compound & space group & case & theory & remark & static k value & experimental value \\
\hline
Sr2SiN2Cl2 & C2/m & - & DFT-PBE & - & 12.8 & - \\
KNa2CuO2 & No. 107 & - & DFT-PBEsol & - & 9.2 & - \\
ordered Cd0.75Zn0.25S & No. 215 & biaxially strained by -1% in the (001) plane & DFT-PBEsol & doubtful & 9.7 & - \\
MgCdSSe & No. 156 & - & DFT-r2SCAN & - & 7.9 & - \\
ordered Mg0.5Zn0.5Se & No. 156 & - & DFT-PBEsol & - & 8.8 & - \\
ordered Sn0.2Si0.8C & No. 82 & - & DFT-PBEsol & - & 11.4 & - \\
magnesium orthogermanate & No. 164 & biaxially strained by -1% in the (0001) plane & DFT-PBE & - & 8.6 & - \\
BeZnO2 & No. 156 & +1.5% biaxial (0001) strain at constant perpendicular cell length & DFT-PBE & - & 11.7 & - \\
Sc2GeSiO7 & Cm & - & DFT-PBEsol & - & 11.6 & - \\
ordered W0.5Mo0.5S2 & No. 187 & biaxially strained by -1% in the (0001) plane & PBE+D3(BJ) & - & 12.2 & - \\
wurtzite boron phosphide & - & pressurized to 5 GPa & DFT-r2SCAN & - & 8.8 & BP (F-43m) at ambient pressure: static permittivity 11 \\
ordered Sc0.5Al0.5N & No. 12 & biaxially strained by +3% in the (001) plane & DFT-PBEsol & - & 87.6 & - \\
SiO2 & P6222 & +1.2% biaxial strain in the (0001) plane & DFT-PBE & - & 4.5 & unstrained SiO2 (amorphous): static permittivity 3.9 (298 K) \\
1T-hafnium disulfide & No. 164 & +3% biaxial (0001) strain at constant perpendicular cell length & PBE+D3(BJ) & - & 31.4 & unstrained HfS2 (CdI2 type, P-3m1): static permittivity 23.1 (in the basal plane, 298 K, from oscillator fit to reflectance, infrared reflectance) \\
MgZnO2 & Pmn21 & - & DFT-PBE & - & 7.8 & - \\
NaReO4 & I41/a & +3.6% biaxial strain in the (001) plane, other dimensions held & DFT-PBEsol & - & 11.0 & - \\